a learned potential, on a structure that the potential relaxed and DFT didn't run on K3PtSc3Se5 [Cm, monoclinic] finished: MLIP-relaxed volume (no DFT relaxation) = 25.31 A^3/atom, MLIP formation energy (MLIP-relaxed structure, no DFT relaxation) = -1.586 eV per atom, ΔE_MLIP vs. competing phases (MLIP-relaxed, not DFT-relaxed) = 139 meV/atom
r2SCAN run on TiAlSi [P4/nmm] finished: ΔE_f = -0.44 eV per atom
the study of doping limits (r²SCAN, against HSE06's band edges) run on ZnGa4As4S [R3m, rhombohedral] finished: n-type doping limit below the conduction band minimum = 0.38 eV, E_pin(p-type) − E_VBM = -0.38 eV, min(n-type doping limit below CBM, p-type doping limit above VBM) = -0.38 eV
r2SCAN run on BaTh(BO3)2 [R-3] finished: density ρ = 5.38 g cm⁻³, energy above the convex hull of competing phases = 49 meV/atom, crystal binding energy relative to isolated atoms = 6.98 eV per atom
HSE06 run on Ba2In2O5 [Ima2] finished: net magnetization = 0.00 μ_B/atom
r²SCAN0 run on Er6MnAl5O18 [P-1, triclinic] (remark: 4f moments left out; the magnetic order is undecided) finished: largest local moment = 3.31 Bohr magnetons, saturation magnetic polarisation J_s = 0.16 T, FM stabilisation energy against the most favourable competing order = 0.0 meV per magnetic atom
r2SCAN run on BaSr3Al8 [Pmm2] finished: modulus of rigidity = 36 GPa, E-modulus = 85 GPa
r2SCAN run on CrVO4-type InPO4 [Cmcm, orthorhombic] finished: mean atomic volume = 12.2 A^3/atom; vs measured: volume = 11.75 Å³/atom (diffraction)
r²SCAN+rVV10 run on Na2ZnSiSe3S [Pc, monoclinic] finished: bulk modulus = 25 GPa
r2SCAN run on RhPt3Sb4(010) surface [P2/m, monoclinic] finished: surface energy σ = 0.80 J/m²
HSE06 run on Li2ZnGeSe2S2 [Pmn21] finished: computed minimum direct energy gap = 3.07 eV, computed band gap in the presence of spin-orbit coupling = 2.98 eV
r2SCAN run on CuGeAsS [Pca21] finished: computed band gap = 0.40 eV